{"compound": "C26H16", "space_group": "P-1", "system": "at 1.5 GPa", "method": "rVV10", "remark": "doubtful: the cell isn't fully relaxed", "average volume per atom [Å3/atom]": 8, "observed": "C26H16 (P-1) at ambient pressure: volume = 9.36 Å³/atom (123 K, diffraction)"}
{"compound": "hexagonal perovskite BaNiO3", "method": "GGA-PBEsol", "average volume per atom [Å3/atom]": 13, "observed": "volume = 13.20 Å³/atom (diffraction)"}
{"compound": "SrAgAl3Ga3", "space_group": "P4mm", "method": "PET-OMAD-S (machine-learned potential)", "average volume per atom [Å3/atom]": 20}
{"compound": "CdO3Zn2", "space_group": "P3m1", "method": "GGA-PBEsol", "average volume per atom [Å3/atom]": 13}
{"compound": "CuAgCdSiSe2Te2", "space_group": "P1", "method": "PET-MAD-S 1.6 (machine-learned potential)", "average volume per atom [Å3/atom]": 27}
{"compound": "Ir3Mo", "space_group": "P6_3/mmc", "method": "GGA-PBEsol", "average volume per atom [Å3/atom]": 14, "observed": "volume = 14.29 Å³/atom (diffraction)"}
{"compound": "Cd2HgS4Zn", "space_group": "R3m", "method": "MACE-MPA-0 (machine-learned potential)", "average volume per atom [Å3/atom]": 25}
{"compound": "C8H12S4", "space_group": "P-1", "system": "at 4.5 GPa", "method": "HSE06+D3", "average volume per atom [Å3/atom]": 9}
{"compound": "C4H6O2S2", "space_group": "P-1", "system": "at 1.5 GPa", "method": "rVV10", "average volume per atom [Å3/atom]": 10, "observed": "C4H6O2S2 (P-1) at ambient pressure: volume = 10.92 Å³/atom (153 K, diffraction)"}
{"compound": "Ag2HgS4Si", "space_group": "Pmn2_1", "system": "-4.5% (001) biaxial strain", "method": "HSE", "average volume per atom [Å3/atom]": 21}
{"compound": "AgIn2Mg2PdZr2", "space_group": "P-4m2", "method": "GGA-PBEsol", "average volume per atom [Å3/atom]": 19}
{"compound": "Mn5Mo2", "space_group": "I4/mmm", "method": "HSE03", "remark": "doubtful", "average volume per atom [Å3/atom]": 17}
{"compound": "Mo2TaTiW2", "space_group": "I4/mmm", "method": "HSE", "average volume per atom [Å3/atom]": 16}
{"compound": "GeNiSc", "space_group": "Pnma", "method": "GGA-PBE", "average volume per atom [Å3/atom]": 16}
{"compound": "BaCu2Ga2", "space_group": "P4/nmm", "method": "GGA-PBEsol", "average volume per atom [Å3/atom]": 20}
{"compound": "SiTi5", "space_group": "Cmmm", "method": "r²SCAN", "average volume per atom [Å3/atom]": 16}
{"compound": "Ag2CuIn3", "space_group": "P3m1", "method": "r²SCAN", "average volume per atom [Å3/atom]": 20}
{"compound": "Ra4SrTe5", "space_group": "R-3m", "method": "PET-MAD-S 1.6 (machine-learned potential)", "average volume per atom [Å3/atom]": 46}
{"compound": "Fe3Sn", "space_group": "P63/mmc", "system": "+1% biaxial strain in the (10-10) plane", "method": "PET-OMat-S (machine-learned potential)", "average volume per atom [Å3/atom]": 14, "observed": "unstrained Fe3Sn (P63/mmc): volume = 13.98 Å³/atom (diffraction)"}
{"compound": "Co3Ge3NiSiTi2", "space_group": "P1", "method": "MACE-MPA-0 (machine-learned potential)", "average volume per atom [Å3/atom]": 14}
{"compound": "Cd3MgO4", "space_group": "Pmmm", "system": "+3% (001) biaxial strain", "method": "PET-OMat-S (machine-learned potential)", "average volume per atom [Å3/atom]": 13}
{"compound": "La2NaSe4Tl", "space_group": "P2/m", "method": "r²SCAN", "average volume per atom [Å3/atom]": 31}
{"compound": "vacancy-ordered double perovskite Rb2PtCl6", "space_group": "Fm-3m", "system": "+0.5% biaxial strain in the (001) plane", "method": "vdW-DF2", "average volume per atom [Å3/atom]": 29, "observed": "unstrained Rb2PtCl6 (Fm-3m): volume = 26.82 Å³/atom (diffraction)"}
{"compound": "RhBiSe", "space_group": "P213", "method": "revTPSS", "average volume per atom [Å3/atom]": 21}
{"compound": "In3Ni2", "space_group": "P-3m1", "system": "+0.75% uniaxial deformation along [11-20]", "method": "GGA-PBEsol", "average volume per atom [Å3/atom]": 17, "observed": "unstrained In3Ni2 (P-3m1): volume = 17.65 Å³/atom (diffraction)"}
{"compound": "ZrTa2SnSe8", "space_group": "P2/m", "system": "+2% uniaxial strain along [010]", "method": "SCAN+rVV10", "remark": "doubtful: the cells may differ in a second way, such as a distortion that only some of them made, so their differences needn't come from the stated change", "average volume per atom [Å3/atom]": 25}
{"compound": "BiNa2Rb", "space_group": "Pmmn", "method": "GGA-PBEsol", "average volume per atom [Å3/atom]": 38}
{"compound": "AgCNO", "space_group": "Pm", "method": "LDA", "average volume per atom [Å3/atom]": 12}
{"compound": "Co4PtCu", "space_group": "Pmm2", "method": "SevenNet-0 (machine-learned potential)", "average volume per atom [Å3/atom]": 12}
{"compound": "CdLi4N2", "space_group": "C2/m", "system": "-2.4% (0001) biaxial strain", "method": "LDA", "average volume per atom [Å3/atom]": 10}
{"compound": "CrB-type BV", "system": "-2.25% uniaxial deformation along [100]", "method": "SevenNet-0 (machine-learned potential)", "average volume per atom [Å3/atom]": 9, "observed": "unstrained BV (Cmcm): volume = 9.16 Å³/atom (295 K, diffraction)"}
{"compound": "I6KSc2", "space_group": "P-31m", "method": "PET-OMat-S (machine-learned potential)", "average volume per atom [Å3/atom]": 44}